Simulation summary

When the (11-20) surface of Zn5S2SeTe2 (space group R3m) (6.0 Å film) is calculated with HSE06, the calculated min. direct gap is 2.987 eV.
When a (11-20)-oriented surface of rhombohedral As1 Ca1 H1 Zn1 (space group R-3m, no. 166) (8.2 Å thick film) is calculated with HISS, the calculated min. direct gap is 2.405 eV.
When a (1 1 0)-oriented surface of thortveitite-type scandium digermanate (15.4 Å thick film) is calculated with HSEsol, the calculated min. direct gap is 5.877 eV.
We ran HSE06 on a (1 1 0)-oriented surface of tetragonal Pb4 Sn1 Te5 (space group I4/mmm, no. 139) (9.6 Å thick film) and found that its calculated min. direct gap is 1.101 eV. In experiments on Pb0.8Sn0.2Te (alloy, Fm-3m), the band gap is 0.21 eV (300 K, p-type, near-surface region, from extrapolation of capacitance curve, electrolyte capacitance-voltage).
When a (1 0 0)-oriented surface of tetragonal Mg1 Rb1 Sb1 (space group P4/nmm, no. 129) (12.1 Å thick film) is calculated with HSEsol+SOC, the calculated min. direct gap is 1.298 eV.
We ran N12-SX on a (1 0 0)-oriented surface of tetragonal As1 Cu1 O1 Th1 (space group P4/nmm, no. 129) (7.9 Å thick film) and found that its calculated min. direct gap is 0.576 eV.
When monoclinic Cd1 P1 S1 Se2 (space group C2/m, no. 12) is calculated with HSE06+D3, the calculated min. direct gap is 2.820 eV.
We ran HSE06 on a (0 0 1)-oriented surface of K2NiF4-type C2S (5.8 Å thick film) and found that its calculated min. direct gap is 4.297 eV.
We ran HISS on a (0 1 0)-oriented surface of orthorhombic zinc tin trioxide (space group Pnc2, no. 30) (15.6 Å thick film) and found that its calculated min. direct gap is 3.413 eV. As measured, bulk ZnSnO3 (R-3) has an optical gap of 3.7 eV (at an unstated temperature, by optical absorption).
When the (10-10) surface of RbKNaSb (space group P-3m1) (4.9 Å film) is calculated with r2SCAN, the calculated min. direct gap is 0.629 eV.
When a (0 1 0)-oriented surface of orthorhombic I3 K2 Rb1 (space group Immm, no. 71) (10.7 Å thick film) is calculated with LDA, the calculated min. direct gap is 3.667 eV.
When the (010) surface of BeZnTe2 (space group Cm) (8.2 Å film) is calculated with HISS, the calculated min. direct gap is 3.422 eV.
When monoclinic Ba4 Br5 Sb1 (space group C2/m, no. 12) is calculated with HSE12, the calculated min. direct gap is 2.577 eV.
We ran r2SCAN on a (0 1 0)-oriented surface of orthorhombic Sb1 Sc1 Te3 (space group Pnma, no. 62) (6.3 Å thick film) and found that its calculated min. direct gap is 0.588 eV.
We ran LDA on a two-dimensional (2D) nanosheet of orthorhombic Al1 Ga1 S3 (space group Cmc2₁, no. 36) (2 monolayers) and found that its calculated min. direct gap is 2.780 eV.
We ran PBEsol on a (1 0 0)-oriented surface of tetragonal K1 Na2 Se4 V1 (space group I-42m, no. 121) (7.5 Å thick film) and found that its calculated min. direct gap is 1.188 eV.
We ran HSEsol on the (100) surface of Li2BaSiTe4 (space group I-42m) (7.5 Å film) and found that its calculated min. direct gap is 2.438 eV.
When a (11-20)-oriented surface of hexagonal As1 La2 Sb1 (space group P6₃/mmc, no. 194) (8.8 Å thick film) is calculated with HSE06, the calculated min. direct gap is 0.675 eV.
When a (0 1 0)-oriented surface of orthorhombic As3 Ga5 P1 Sb1 (space group Imm2, no. 44) (8.1 Å thick film) is calculated with LDA, the calculated min. direct gap is 0.723 eV.
We ran r2SCAN on a (0 1 0)-oriented surface of orthorhombic In1 N3 Sc1 Y1 (space group Pmmn, no. 59) (4.7 Å thick film) and found that its calculated min. direct gap is 1.955 eV.
We ran optB88-vdW on orthorhombic O3 Sr1 (space group Aea2, no. 41) and found that its calculated min. direct gap is 2.549 eV.
When hexagonal Lu1 O2 Rb1 (space group P6₃/mmc, no. 194) is calculated with BEEF-vdW, the calculated min. direct gap is 3.809 eV.
We ran r2SCAN on a sheet of Pt2Se3Te (space group P21/m) (1 layer) and found that its calculated min. direct gap is 0.979 eV.
We ran sX-LDA on a (1 0 0)-oriented surface of orthorhombic Ge1 Si2 Sn1 (space group Ama2, no. 40) (film thickness: 6.0 Å, termination: H) and found that its calculated min. direct gap is 1.566 eV.
We ran rVV10 on rhombohedral S2 Sb2 Te1 (space group R3m, no. 160) and found that its calculated min. direct gap is 0.595 eV.
We ran HSE06 on the (11-20) surface of BaCdOPo (space group P63mc) (6.7 Å film) and found that its calculated min. direct gap is 2.397 eV.
When a (11-20)-oriented surface of rhombohedral Al4 N1 P3 (space group R3m, no. 160) (9.2 Å thick film) is calculated with BEEF-vdW, the calculated min. direct gap is 1.528 eV.
We ran HSE03 on Cs2SrPb2Se4 (space group C2/m) and found that its calculated min. direct gap is 1.589 eV and its hole eff. mass (directional harmonic avg.) is 0.952 m0.
We ran HSE06 on the (11-20) surface of CuGeAsSe (space group R3m) (7.9 Å film) and found that its calculated min. direct gap is 1.194 eV.
When a two-dimensional (2D) nanosheet of trigonal Hf3 S2 Se1 Te3 (space group P31m, no. 157) (2 monolayers) is calculated with sX-LDA (remark: doubtful: the gap is so narrow that the bands may be crossed or inverted), the calculated min. direct gap is 0.796 eV.
When a (11-20)-oriented surface of rhombohedral Al3 Ga1 P1 Sb3 (space group R3m, no. 160) (8.5 Å thick film) is calculated with LDA, the calculated min. direct gap is 1.116 eV.
When a (1 0 0)-oriented surface of tetragonal Br5 In1 Na4 (space group I4/m, no. 87) (14.4 Å thick film) is calculated with r2SCAN, the calculated min. direct gap is 2.654 eV.